DFT results

formula, space group, system, theory, remark, result, experiment
Hg1 Pb1 Se2, No. 160, -, HSE06@PBE, -, calculated bandgap 1.2 eV, -
Ag1 Co2, No. 164, -, PET-OMat-S (machine-learned potential), -, single-crystal elastic constant C44 42.43 GPa; Poisson's ratio (Hill) 0.324; isotropic aggregate V_P 4.805 km s⁻¹; transverse acoustic velocity v_T in polycrystalline form 2.455 km s⁻¹; Debye temperature Θ_D from the average sound velocity 345.7 K, -
Cu2 Li1 Na1 Se2, No. 99, -3% strain applied along the [001] axis, DFT (PBEsol), -, mean lateral strain ε_lat 0.790 %, -
As1 Ga1 In1 P1, No. 160, (0001) plane strained biaxially by +0.5%, HSE06@PBE, -, calculated minimum vertical band gap 0.637 eV, -
CaHfMoO6, P312, -, DFT (r2SCAN), -, mean atomic volume 13 A^3/atom, -
Ba1 Nb2 O6 Sr1, No. 123, -, SCAN, -, calculated bandgap 0.0 eV, -
wurtzite AlN, P63mc, +1% uniaxial strain along [1-100], PET-OMAD-S (machine-learned potential), -, mean atomic volume 11 A^3/atom, unstrained AlN (P63mc): volume = 10.43 Å³/atom (diffraction)
cubic sodium thioantimonate, -, under 1 GPa pressure, DFT (PBE), -, harmonic average of the effective mass of holes over crystal directions 0.949 m0, -
ordered Sc0.6Al0.4N, No. 166, (0001) plane strained biaxially by +2.4%, DFT (PBE), -, mean atomic volume 11 A^3/atom, -
ordered HfSi0.5Ge0.5, No. 47, -, DFT (r2SCAN), -, E_f -0.5 eV per atom, -
zincblende Si0.5Ge0.5, No. 216, -, GFN1-xTB (tight binding), -, isotropic aggregate V_P 5.965 km s⁻¹; transverse acoustic velocity v_T in polycrystalline form 3.292 km s⁻¹; Debye temperature Θ_D from the average sound velocity 383.2 K, -
Cd3 Mg4 O7, No. 44, -, mBJ, -, CBM effective mass 0.40 m0, -
C14 TiZn2, No. 194, -, DFT (PBEsol), -, D_calc 6.900 g cm⁻³; nearest-neighbor distance averaged over all atoms 2.583 Å; a 4.978 Å; lattice parameter c 8.012 Å; average distance from the Ti site to its 16 nearest neighbors 2.933 Å, "a = 5.074, c = 8.227 Å (hexagonal)"
Fe2 K1 S6, No. 227, -, DFT (PBE), not the ground state, magnetization M 0.4 μB/atom, -
Mo1 Se3 Te1 W1, -, two-dimensional structure, RPBE, doubtful, ionization potential 5.2 eV, -
C1 O2 Ti2, No. 119, under 12 GPa pressure, DFT (PBEsol), -, mean atomic volume 11 A^3/atom, -
Al1 Ga2 Sb3, No. 44, -, DFT (PBEsol), -, a 4.343 Å; b-axis lattice constant 13.01 Å; lattice parameter c 6.124 Å; D_calc 5.102 g cm⁻³; nearest-neighbor distance averaged over all atoms 2.650 Å, -
Cd1 Cl1 Sb1 Sn1, No. 38, -, TPSS, doubtful: it includes the strain energy of another functional's geometry, E_f -0.3 eV per atom, -
ordered Mo0.5W0.5S3, No. 99, -, DFT (PBE), doubtful, lattice parameter c 6.525 Å, -
titania-B, -, (010) plane strained biaxially by +1.2%, optB88-vdW, -, calculated bandgap 2.8 eV, "TiO2 (TiO2 (B), C2/m): band gap = 3.0 eV (n-type)"
VMn5Co4, P4/mmm, -, DFT (PBEsol), doubtful, mean atomic volume 11 A^3/atom, -
Ta2W2MoN5, P3m1, +2.4% biaxial strain in the (0001) plane, TPSS, -, calculated bandgap 0.0 eV, -
C2 Hf1 Nb1, No. 123, (100) plane strained biaxially by -0.8%, DFT (PBE), -, mean atomic volume 12 A^3/atom, -
CdMgTe2, P3m1, -, PW91, -, calculated minimum vertical band gap 1.271 eV, -